Simulation summary

W6PCl17 in Imm2, neutral vacant W site (8-fold site), supercell of 24 atoms by HSE06+D3(BJ) -> calculated max. energy gap near EF 0.706 eV, calculated electronic gap between occupied and empty levels 0.706 eV, net μ_spin per cell 0.000 Bohr magnetons, highest spin moment of any atom 0.633 Bohr magnetons
wolframite-type magnesium tungstate by DD-r2SCANH -> calculated max. energy gap near EF 5.971 eV, calculated electronic gap between occupied and empty levels 5.971 eV; vs expt.: band gap 4.06 eV (wolframite, monoclinic)
TiSi3O8 in C2 by PBEsol -> calculated max. energy gap near EF 4.426 eV, calculated electronic gap between occupied and empty levels 4.426 eV
ZrIBr2 in Amm2, neutral Zr-on-I antisite, 32-atom cell by HSE06+D3(BJ) -> calculated max. energy gap near EF 0.235 eV, calculated electronic gap between occupied and empty levels 0.000 eV
orthorhombic Ba2SiO4 in Pnma, Sc substituting for Ba (20-fold site), 1 in 8 by HSE06 -> calculated max. energy gap near EF 3.619 eV, calculated electronic gap between occupied and empty levels 1.987 eV, net μ_spin per cell 1 Bohr magnetons, highest spin moment of any atom 0.558 Bohr magnetons
Rb2PoBr6 in Fm-3m by vdW-DF2 -> calculated max. energy gap near EF 2.445 eV, calculated electronic gap between occupied and empty levels 2.445 eV
ordered ZnSnP1.5Sb0.5 in C2, neutral vacant Zn site, supercell of 32 atoms by GW (G0W0 from r2SCAN) -> calculated max. energy gap near EF 0.420 eV, calculated electronic gap between occupied and empty levels 0.420 eV
HgAuRbS2 in P-1 by HSE06 -> calculated max. energy gap near EF 2.382 eV, calculated electronic gap between occupied and empty levels 2.382 eV
ZnCd5Se5Te in Pmm2, neutral vacant Cd site (site 3 of 5), supercell of 24 atoms by EV93 -> calculated max. energy gap near EF 1.436 eV, calculated electronic gap between occupied and empty levels 1.436 eV
Cd4Se3Te in P-4m2, neutral Te-on-Se antisite (site 2 of 2), 32-atom cell by DD-r2SCANH -> calculated max. energy gap near EF 1.676 eV, calculated electronic gap between occupied and empty levels 1.676 eV
Pb2As3O6Br in P21/m, Sn-for-As substitution (site 1 of 3), 1 in every 12 substituted by r2SCAN+rVV10 -> calculated max. energy gap near EF 2.124 eV, calculated electronic gap between occupied and empty levels 0.878 eV
BiCaO3 in R3, Na-for-Ca substitution (site 2 of 2), 25% Na-doped by DD-RSH-CAM -> calculated max. energy gap near EF 1.618 eV, calculated electronic gap between occupied and empty levels 0.000 eV
ordered Cd0.5Hg0.25Zn0.25Te in Pmm2, neutral vacant Cd site, supercell of 32 atoms by PBEsol -> calculated max. energy gap near EF 0.454 eV, calculated electronic gap between occupied and empty levels 0.000 eV
YInO3 (yttrium indium oxide) in P63cm, Fe-for-In substitution, 1 in every 6 substituted by HSE06 -> calculated max. energy gap near EF 3.236 eV, calculated electronic gap between occupied and empty levels 3.236 eV, net μ_spin per cell 5 Bohr magnetons, highest spin moment of any atom 4.105 Bohr magnetons; vs expt.: undoped YInO3 (P63cm): band gap 3.8 eV (powder, diffuse reflectance edge)
PbCdI4 in C2/m, Bi substituting for Cd, 1 in 6 by r2SCAN+D3(BJ) -> calculated max. energy gap near EF 2.328 eV, calculated electronic gap between occupied and empty levels 0.000 eV
ordered In0.25Ga0.25Al0.5N in I-42m, Sn-for-Al substitution, 1 in every 8 substituted by r²SCAN -> calculated max. energy gap near EF 1.894 eV, calculated electronic gap between occupied and empty levels 0.000 eV
Ba3SrNb2O9 in P-3m1, Au substituting for Nb, 1 in 4 by GW (G0W0 from r2SCAN) -> calculated max. energy gap near EF 4.039 eV, calculated electronic gap between occupied and empty levels 4.039 eV
scheelite hafnium germanate, As-for-Ge substitution, 25% As-doped by HSE03 -> calculated max. energy gap near EF 2.711 eV, calculated electronic gap between occupied and empty levels 1.422 eV, net μ_spin per cell 1 Bohr magnetons, highest spin moment of any atom 0.188 Bohr magnetons
HgKRbTe in F-43m by LDA -> calculated max. energy gap near EF 1.735 eV, calculated electronic gap between occupied and empty levels 1.735 eV
NbCrSr2O6 in C2/m by HSE06 (remark: not the ground state) -> calculated max. energy gap near EF 3.237 eV, calculated electronic gap between occupied and empty levels 3.237 eV, highest spin moment of any atom 2.552 Bohr magnetons; vs expt.: NbCrSr2O6 (Fm-3m): band gap 2.36 eV (diffuse reflectance)
FeZnPO5 in P-1, Sb-for-P substitution, 1 in every 4 substituted by PBEsol -> calculated max. energy gap near EF 0.298 eV, calculated electronic gap between occupied and empty levels 0.016 eV
K2SCl6 in Fm-3m by HSE06 -> calculated max. energy gap near EF 2.824 eV, calculated electronic gap between occupied and empty levels 2.824 eV
ordered In0.125Ga0.25Al0.625N in P3m1, neutral vacant Al site (site 5 of 5), supercell of 64 atoms by SCAN0 (remark: doubtful) -> calculated max. energy gap near EF 0.897 eV
Pt2Tl2O7 pyrochlore, Pb-for-Tl substitution, 1 in every 8 substituted by HSE06 -> calculated max. energy gap near EF 1.285 eV, calculated electronic gap between occupied and empty levels 0.000 eV
zinc blende silicon carbide, Fe-for-Si substitution, 1 in every 27 substituted by GW (G0W0 from r2SCAN) (remark: doubtful) -> calculated max. energy gap near EF 1.217 eV; vs expt.: undoped SiC (3C, F-43m): band gap 2.2 eV (298 K)
Ag3PdSc3O8 in C2/m, neutral vacant Sc site (site 2 of 2), supercell of 30 atoms by r2SCAN+rVV10 -> calculated max. energy gap near EF 0.255 eV, calculated electronic gap between occupied and empty levels 0.000 eV
KN2O2SF5 in P21/m, P-for-O substitution (2-fold site), 1 in every 8 substituted by r2SCAN+rVV10 -> calculated max. energy gap near EF 1.781 eV, calculated electronic gap between occupied and empty levels 1.781 eV
TaNa2RbSe4 in I-42m, Br-for-Se substitution, 1 in every 16 substituted by PBEsol (remark: doubtful: the moment doesn't fit the electron count, so bands are partly filled on this k-mesh) -> calculated max. energy gap near EF 1.917 eV, calculated electronic gap between occupied and empty levels 0.000 eV
GaAlBAs3 in Imm2, neutral Al-on-Ga antisite, 54-atom cell by vdW-DF2 -> calculated max. energy gap near EF 0.942 eV, calculated electronic gap between occupied and empty levels 0.942 eV
CsKMgPb in P21/m by r2SCANh -> calculated max. energy gap near EF 0.632 eV, calculated electronic gap between occupied and empty levels 0.632 eV
ScInN2 in Pmc21, neutral N vacancy (site 2 of 2), 32-atom cell by HSE06 (remark: doubtful: the run may have ended in a false, metastable or unconverged electronic or spin state) -> calculated max. energy gap near EF 1.952 eV, calculated electronic gap between occupied and empty levels 0.000 eV, net μ_spin per cell 0.250 Bohr magnetons, highest spin moment of any atom 0.031 Bohr magnetons
YFrPo2 in P63/mmc, I-for-Po substitution, 25% I-doped by r²SCAN (remark: doubtful) -> calculated max. energy gap near EF 1.067 eV